With HSE06 hybrid DFT, we obtain for V3Se (I-42m) (+4.5% uniaxial strain along [001]) a density of states within about 0.4 eV of the Fermi level of 0.525 states/eV per atom. With HSE06 hybrid DFT, we obtain for tetragonal Pd8Mn (I4/mmm) (spins alternating (001) planes) a calculated band gap of 0.00 eV. Calculations on orthorhombic TaCoPtAl5 (Pmm2) with DFT (PBEsol) yield a formation energy of -0.47 eV/atom. Calculations on rhombohedral In2Ga2Sb3As (R3m) with r²SCAN+rVV10 yield a density of states within about 0.2 eV of the Fermi level of 0.056 states/eV per atom. With HSE06 hybrid DFT, we obtain for trigonal SnY4S7 (P-3m1) (at 0.5 GPa) a calculated band gap of 2.05 eV. Calculations on trigonal AgInTe2 (P3m1) (+0.8% biaxial strain in the (0001) plane) with r2SCAN meta-GGA yield a calculated band gap of 0.00 eV. When unstrained AgInTe2 (chalcopyrite, I-42d) is measured, the band gap is 0.97 eV (300 K). Calculations on monoclinic CsTaAs2O8 (C2/m) (-1% biaxial strain in the (010) plane) with HSE06 hybrid DFT (remark: doubtful) yield a hole mass (harmonic mean over directions) of 4.292 m_e. With r²SCAN+rVV10, we obtain for monoclinic Mo3WO12 (Cm) a volume of 12.3 Å³/atom. With r²SCAN+rVV10, we obtain for monoclinic NiV2Se6 (C2/m) a volume of 19.8 Å³/atom. With vdW-DF3-opt1, we obtain for rhombohedral graphite (C) (R-3m) (at 2 GPa) a volume of 8.3 Å³/atom. Measurements on C (R-3m) at ambient pressure find a volume of 8.74 Å³/atom (diffraction). With M06-SX, we obtain for VRh (P4/mmm) a density of states within about 0.2 eV of the Fermi level of 0.552 states/eV per atom and a mean Fermi velocity of 9.008 10⁵ m/s. With PET-OMat-S (machine-learned potential), we obtain for Mg3Hg2STe4 (R3m) (+3% uniaxial strain along [1-100]) an energy relative to the unstrained cell of 3.509 meV/atom and a uniaxial stress, positive in tension of 1.131 GPa. Calculations on monoclinic Pb4Cd2Te5Se (C2/m) (-2% biaxial strain in the (001) plane) with HSE06 hybrid DFT yield a calculated band gap of 0.32 eV. Calculations on triclinic Li2ZnBr2I2 (P1) with HSE06 hybrid DFT yield a volume of 31.9 Å³/atom. Calculations on rhombohedral SrPdF6 (R-3) with DFT (PBEsol) yield an elastic constant C33 of 39.59 GPa, an elastic constant C44 of 21.04 GPa, a Poisson's ratio (Hill average) of 0.249, a longitudinal speed of sound in a polycrystal of 2.603 km/s, a transverse speed of sound in a polycrystal of 1.506 km/s and an elastic Debye temperature of 200.2 K. Calculations on orthorhombic MoCo5 (Cmmm) with DFT (PBEsol) yield a volume of 10.9 Å³/atom.